Computed values

At the MN15 level, Al2Ag2Se3Te (space group No. 5) (-1% (001) biaxial strain) shows a calculated E_g of 3.5 eV.

According to vdW-DF2, HgSn3Pb2S6 (space group No. 8) has a calculated E_g of 0.8 eV.

At the DFT (PBEsol) level, Al2CuAgSe4 (space group No. 121) shows a calculated E_g of 0.6 eV.

According to GW (G0W0@r²SCAN), LiSn2I5 (space group C2) has a calculated E_g of 1.8 eV.

According to HSE06+D3(BJ), Ti2HfS4Se2 (space group No. 164) has a calculated E_g of 0.3 eV.

At the sX-LDA level, Ga4P2AsSb (space group No. 115) (using the In4P2AsSb cell parameters) shows a calculated E_g of 0.0 eV.

At the WC level, SrLaAuGa (space group F-43m) (on the lattice of CaLaAuGa) shows a calculated E_g of 0.0 eV.

According to HSE12s, 2H-MoTe2 (space group No. 194) (+2.25% [1-100] uniaxial strain) has a calculated E_g of 1.0 eV. In the lab, unstrained MoTe2 (P63/mmc) shows a band gap of 1.0 eV (single crystal, resistivity versus temperature).

According to HISS, CdPb4S3Se2 (space group No. 107) (+2.25% (110) biaxial strain) has a calculated E_g of 1.1 eV.

At the r²SCAN+SOC level, Y3PdIn2 (space group P-3m1) shows a calculated E_g of 0.0 eV.

According to B1WC, Zn3HgSeTe3 (space group No. 156) has a calculated E_g of 0.7 eV.

According to SCAN0, wurtzite InAs (space group P63mc) (+1.6% uniaxial strain along [0001]) has a calculated E_g of 1.2 eV. Measurements on InAs (wurtzite, P63mc) find a band gap of 0.44 eV (nanostructure, 300 K, polarized photocurrent spectroscopy).